Crystal, Symmetry, System, Theory, Remark, Volume per atom [Å³ per atom], measured
ordered In0.5Ga0.5N, No. 156, at a pressure of 6 GPa, revTPSS, -, 13.2, -
As1 B4 P2 Sb1, No. 25, "ε_[001] = +1%, uniaxial", PBEsol, -, 13.6, -
C2 Cr1 Ti1, No. 166, -0.75% equibiaxial strain in (11-20), PBEsol, -, 8.8, -
As3 B4 Sb1, No. 8, -, PBEsol, -, 14.7, -
cubic CsO4Cl, -, +3.6% equibiaxial strain in (111), RPBE, -, 26.2, unstrained CsO4Cl (F-43m): volume = 21.01 Å³/atom (diffraction)
Hf2As2S, P-3m1, -, PBE, -, 24.2, -
niobium monophosphide, No. 109, -0.5% equibiaxial strain in (001), PBEsol, -, 15.5, -
ordered Sb2S1.5Se1.5, No. 10, -, r2SCAN+D3(BJ), -, 26.1, -
ordered Cd0.4Zn0.6S, No. 160, -3% equibiaxial strain in (11-20), WC, -, 20.7, -
Al2 Co1 Ir1, No. 123, -, PBE, -, 12.7, -
Al3 As1 Bi2 Ga3 Sb3, No. 8, at a pressure of 4.5 GPa, PBE, -, 27.5, -
Se4 Ta1 Y1, No. 36, at a pressure of 1.5 GPa, r2SCAN, doubtful: it relaxed to a cell whose proportions differ from the given one's by over 8%, 26.9, -